First-principles data

Al3As2Sb in No. 119 by r2SCAN meta-GGA => average volume per atom 25.0 Å³ per atom
Cu7In3 intermetallic in No. 5 by DFT (PBE) => crystallographic density D_x 8.648 g/cc, avg. NN distance r_NN 2.657 angstrom, lattice parameter along the a axis 9.372 angstrom, lattice parameter b 4.816 angstrom, c-axis lattice parameter 7.331 angstrom, conventional unit cell angle β 113.7 degrees
ordered MoS0.5Se1.5, two-dimensional crystal, uniaxially strained by +3% along a shortest lattice vector by HSE06@PBE (remark: doubtful) => conduction band minimum below the vacuum level 3.42 eV
ordered PbSe0.5Te0.5 in No. 115 by DFT (PBEsol) => lowest zone-center optical phonon frequency (negative if imaginary) 12.71 cm⁻¹
rutile HfO2 in P42/mnm by DFT (PBE) => crystallographic density D_x 9.181 g/cc, lattice parameter along the a axis 4.860 angstrom, c-axis lattice parameter 3.224 angstrom, average nearest-neighbor distance at the 6-coordinate Hf site 2.096 angstrom [measured: HfO2 (tetragonal, P42/nmc): density 10 g/cm³ (high-temperature form)]
AuCu2Sn3 intermetallic in No. 8, under biaxial strain of -1.5% in the (001) plane by r2SCAN meta-GGA => lattice parameter along the a axis 12.50 angstrom, lattice parameter b 4.171 angstrom, c-axis lattice parameter 9.123 angstrom, crystallographic density D_x 9.496 g/cc, avg. NN distance r_NN 2.600 angstrom, shortest Cu nearest-neighbour distance 2.484 angstrom
In2Ga4AlN7 (indium gallium aluminum nitride) in No. 44 by DFT (PBEsol) => electron band mass 0.13 m0
TiNbCrN3 (titanium niobium chromium nitride) in No. 164, P-3m1 ordering, 0% unlike pairs by DFT (PBEsol) => calculated VBM–CBM gap 0.00 eV
MoHfS4 (molybdenum hafnium sulfide) in No. 65 by DFT (PBE) (remark: doubtful: it includes the strain energy of another functional's geometry) => heat of formation -0.87 eV per atom
Pb3Ti2SnO9 (lead titanium tin oxide) in No. 8 by DFT (PBE) (remark: doubtful) => electron band mass 0.89 m0
CrFe2Ni intermetallic in No. 99 by r2SCAN meta-GGA => electronic density of states near the Fermi level (within about 0.2 eV) 0.687 states/eV per atom, average Fermi velocity 3.463 10⁵ m/s, DOS spin polarization near E_F -5.54 %, maximum local spin moment 2.822 Bohr magnetons
K2LiTe3 (potassium lithium telluride) in No. 63 by PET-OMat-S (machine-learned potential) => heat of formation -0.76 eV per atom
chalcopyrite silver indium diselenide, under biaxial strain of -2% in the (001) plane by DFT-LDA (remark: without LO-TO splitting) => top zone-centre optical mode 216 cm⁻¹ [measured: unstrained AgInSe2 (I-42d): highest zone-centre phonon 219 cm⁻¹ (single crystal, polarised far-infrared reflectivity at room temperature)]
KNaLi2Se2 (potassium sodium lithium selenide) in No. 99, under biaxial strain of -2% in the (001) plane by PBE0@PBE => calculated minimum direct band gap 3.716 eV
Zr2Nb3CN4 in No. 71, (001) biaxial strain, ε_∥ = -3%, ε_⊥ = 0 by DFT (PBE) => avg. NN distance r_NN 2.172 angstrom, shortest Zr nearest-neighbour distance 2.173 angstrom, maximum first-shell bond length around zirconium 2.233 angstrom
SnGeSi2O8 in No. 10, under biaxial strain of +1.5% in the (001) plane by HSE06@PBE => calculated VBM–CBM gap 4.18 eV
ordered CdTe0.5Se0.5 in No. 115, (001) biaxial strain, ε_∥ = -4.5%, ε_⊥ = 0 by CHGNet 0.3.0 (machine-learned potential) => lowest zone-center optical phonon frequency (negative if imaginary) -31.83 cm⁻¹
W2Mo2SSe7 in No. 156, (0001) biaxial strain, ε_∥ = -2.4%, ε_⊥ = 0 by optB88-vdW => electron band mass 0.54 m0
2H-carborundum, under biaxial strain of +2.4% in the (10-10) plane by AM05 (remark: without LO-TO splitting) => top zone-centre optical mode 793 cm⁻¹ [measured: unstrained SiC (3C (zinc blende), F-43m): highest zone-centre phonon 797.5 cm⁻¹ (292 K, FTIR reflectance)]
Al8P3As2Sb3 in P3m1 by PET-MAD-S 1.6 (machine-learned potential) => Hill-averaged shear modulus G_H 35.76 GPa, aggregate Young's modulus Y (VRH) 90.66 GPa, C11 113.2 GPa, C12 44.11 GPa, C13 32.46 GPa, C33 141.7 GPa
scandium mononitride (ScN) in No. 187 by DFT (PBEsol) => average volume per atom 11.4 Å³ per atom [measured: ScN (Fm-3m): volume 11.39 Å³/atom (diffraction)]
Mg3P2 in Pn-3m by r2SCAN+D3(BJ) => lowest zone-center optical phonon frequency (negative if imaginary) 24.69 cm⁻¹, average ε_∞ 6.906, directionally averaged long-wavelength refractive index 2.628, linear birefringence (e-ray index minus o-ray index) 0.000
ordered W0.25Mo0.75 in No. 10, under uniaxial strain of +2.4% in the [001] direction by DFT (PBEsol) (remark: doubtful) => strain energy per atom 9.212 meV/atom
ordered In0.5Ga0.5S, two-dimensional crystal by DFT (PBEsol) (remark: doubtful) => conduction band minimum below the vacuum level 4.20 eV
MnCoSi in P63/mmc by optB86b-vdW (remark: doubtful: it includes the strain energy of another functional's geometry) => heat of formation -0.41 eV per atom
ordered Hf0.25Ti0.75O2 in No. 71, under uniaxial strain of +0.75% in the [010] direction by DFT (PBE) => lattice parameter along the a axis 6.059 angstrom, lattice parameter b 6.675 angstrom, c-axis lattice parameter 6.682 angstrom, crystallographic density D_x 5.531 g/cc, avg. NN distance r_NN 1.973 angstrom, shortest O nearest-neighbour distance 1.952 angstrom
InGaAlAs3 (indium gallium aluminum arsenide) in No. 156, at the lattice parameters of InGaAlSb3 by DFT (PBE) => avg. NN distance r_NN 2.704 angstrom, average nearest-neighbor distance at the 4-coordinate As site 2.757 angstrom
TaBiV2O10 (tantalum bismuth vanadium oxide) in No. 6 by r2SCAN meta-GGA (remark: doubtful: it includes the strain energy of another functional's geometry) => heat of formation -2.11 eV per atom
HfZrS2Se2 in No. 6, under uniaxial strain of +2.4% in the [010] direction by DFT-LDA (remark: without LO-TO splitting) => top zone-centre optical mode 307 cm⁻¹
Sr2ZrTiO6 (strontium zirconium titanium oxide) in No. 87 by rigid-ion Morse (force field) => ΔE (vs. P4/mmm phase) -23.54 meV/atom
Ba2SnTiO6 in Pmm2 by DFT (PBE) (remark: without LO-TO splitting) => top zone-centre optical mode 648 cm⁻¹
BaAl2TiO6 (barium aluminum titanium oxide) in No. 155 by DFT (PBEsol) => heat of formation -2.78 eV per atom